According to PBE, Sn2Si4CGe5 (Cm) has a theoretical band gap of 0.00 eV.

At the PBEsol level, body-centered cubic Pb (remark: doubtful: the cell is unstable against strain in DFT) shows an elastic constant C11 of 30.88 GPa, an elastic constant C12 of 54.00 GPa and an elastic constant C44 of 20.64 GPa.

According to PBEsol, RuGa2 (Fddd) (remark: doubtful: the gap is so narrow that the bands may be crossed or inverted) has a theoretical band gap of 0.14 eV. When it is measured, the optical gap is 0.85 eV (298 K).

At the WC level, YPb3 (Pm-3m) shows a volume of 27.8 Å³ per atom. When it is measured, the volume is 28.05 Å³/atom (diffraction).